First-principles data

ZnGaON [P3m1]
functional: HSE06
mean atomic volume: 11.6 Å³/atom

Mn3KN [P4/mmm]
functional: r2SCAN
mean atomic volume: 16.2 Å³/atom

LaCaSe2 [R-3m]
functional: r2SCAN
mean atomic volume: 27.2 Å³/atom

B6C [R-3m]
functional: r2SCAN
mean atomic volume: 7.7 Å³/atom
experiment: B6C (Cmcm): volume 8.21 Å³/atom (diffraction)